{"formula": "Rb3AuI4", "sg": "Cmmm", "xc": "GGA-PBEsol", "computed lowest direct bandgap [eV]": 2.546}
{"formula": "Tl3IBr2", "sg": "Immm", "xc": "HSE", "computed lowest direct bandgap [eV]": 2.725}
{"formula": "F6LiRbZr", "sg": "P312", "case": "in the CsLiZrF6 lattice", "xc": "MS-PBEl", "computed lowest direct bandgap [eV]": 7.457}
{"formula": "ordered Sc0.75Ga0.25N", "sg": "Pmmn", "xc": "GGA-PBEsol", "computed lowest direct bandgap [eV]": 0.420}
{"formula": "ordered Rb3Au2Br0.5Cl0.5", "sg": "I4/mmm", "case": "in the Cs6Au4BrCl lattice", "xc": "GW (G₀W₀@r2SCAN)", "computed lowest direct bandgap [eV]": 2.754}
{"formula": "monoclinic BaCO3", "sg": "P21/m", "xc": "HISS", "computed lowest direct bandgap [eV]": 7.318}
{"formula": "wolframite-type O4ScTa", "sg": "P2/c", "case": "(010) plane strained biaxially by +0.75%", "xc": "GGA-PBEsol", "computed lowest direct bandgap [eV]": 4.063}
{"formula": "low-pressure BMg3N3", "xc": "DD-r2SCANH", "computed lowest direct bandgap [eV]": 3.528}
{"formula": "Cd4MgZnSe5Te", "sg": "Cm", "case": "-2% biaxial strain in the (001) plane", "xc": "HSE", "computed lowest direct bandgap [eV]": 1.611, "strain energy per atom [meV atom⁻¹]": 4.902, "mean biaxial stress (tension positive) [GPa]": -1.392}
{"formula": "Mg4ZnO5", "sg": "I4/mmm", "case": "at 9 GPa", "xc": "HSE", "computed lowest direct bandgap [eV]": 5.941}
{"formula": "K2HgSiSe4", "sg": "I-42m", "case": "+1.2% uniaxial strain along [001]", "xc": "HSE", "computed lowest direct bandgap [eV]": 2.792}
{"formula": "BeCd2ZnS4", "sg": "R3m", "xc": "HISS", "computed lowest direct bandgap [eV]": 3.072}
{"formula": "BiCuNa2", "sg": "Cmcm", "xc": "TASK", "computed lowest direct bandgap [eV]": 1.350}
{"formula": "FrLuS2", "sg": "P6_3/mmc", "xc": "HSE", "computed lowest direct bandgap [eV]": 3.266}
{"formula": "Föppl-structure LiO", "case": "(11-20) plane strained biaxially by +1%", "xc": "HISS", "computed lowest direct bandgap [eV]": 5.556, "experimental value": "unstrained LiO (P63/mmc): optical gap = 3.0 eV (powder, 295 K, UV/Vis diffuse reflectance)"}
{"formula": "ordered Ga0.25Al0.75N", "sg": "P-43m", "case": "at 5 GPa", "xc": "WC", "computed lowest direct bandgap [eV]": 3.376, "experimental value": "Ga0.25Al0.75N (alloy, P63mc): band gap = 5.2 eV (film, doped, 295 K, photoluminescence)"}
{"formula": "N6Zn", "sg": "P2_1/c", "case": "[010] axis strained uniaxially by +1.5%", "xc": "HSE06+D3(BJ)", "computed lowest direct bandgap [eV]": 5.372}
{"formula": "KAg2PSe4", "sg": "I-42m", "xc": "HSE", "computed lowest direct bandgap [eV]": 2.097, "directionally averaged hole effective mass (harmonic mean) [m_e]": 0.517}
{"formula": "ordered InP0.5As0.25Sb0.25", "sg": "P3m1", "case": "(0001) plane strained biaxially by -1%", "xc": "r2SCANh+SOC", "computed lowest direct bandgap [eV]": 0.360, "strain energy per atom [meV atom⁻¹]": 2.333, "mean biaxial stress (tension positive) [GPa]": -1.318}
{"formula": "ordered SnS1.5Se0.5", "sg": "P-1", "xc": "PBE0", "computed lowest direct bandgap [eV]": 2.383}
{"formula": "Al2InN3", "sg": "I-4m2", "case": "[110] axis strained uniaxially by +1.5%", "xc": "HSE", "computed lowest direct bandgap [eV]": 2.893}
{"formula": "InS", "sg": "R-3m", "xc": "PBE0", "computed lowest direct bandgap [eV]": 2.223, "experimental value": "InS (orthorhombic, Pnnm): smallest direct gap = 2.58 eV (single crystal, 10 K, optical absorption)"}
{"formula": "AsBe2PSr", "sg": "I4mm", "xc": "LAK", "computed lowest direct bandgap [eV]": 1.109}
{"formula": "BaAu2O4", "sg": "I41/a", "case": "+2.4% uniaxial strain along [001]", "xc": "BEEF-vdW", "computed lowest direct bandgap [eV]": 1.340}
{"formula": "ordered Mg0.5Hg0.5O", "sg": "R-3m", "xc": "MS0", "computed lowest direct bandgap [eV]": 2.764}
{"formula": "In2Al2Sb3As", "sg": "R3m", "xc": "HSE", "computed lowest direct bandgap [eV]": 0.413, "directionally averaged hole effective mass (harmonic mean) [m_e]": 0.135}
{"formula": "chalcostibite CuS2Sb", "case": "[010] axis strained uniaxially by -0.8%", "xc": "RS-DDH", "computed lowest direct bandgap [eV]": 1.575, "experimental value": "unstrained CuS2Sb (Pnma): smallest direct gap = 1.45 eV (powder, diffuse reflectance)"}
{"formula": "CdPb4SSe4", "sg": "I-4m2", "xc": "HSE", "computed lowest direct bandgap [eV]": 1.188}
{"formula": "ordered CdSe0.5Te0.5", "sg": "Pmn2_1", "xc": "r²SCAN", "computed lowest direct bandgap [eV]": 0.869}
{"formula": "HRb", "sg": "R3m", "case": "in the CsH lattice", "xc": "HSE", "computed lowest direct bandgap [eV]": 3.809, "experimental value": "unstrained HRb (Fm-3m): optical gap = 4.91 eV (at an unstated temperature, by optical transmission)"}
{"formula": "ordered In0.25Al0.75P0.5Sb0.5", "sg": "R3m", "case": "+1.5% (0001) biaxial strain, out-of-plane dimension fixed", "xc": "GGA-PBEsol", "computed lowest direct bandgap [eV]": 0.323}
{"formula": "AsB5N3P", "sg": "Imm2", "xc": "r2SCAN0", "computed lowest direct bandgap [eV]": 2.115}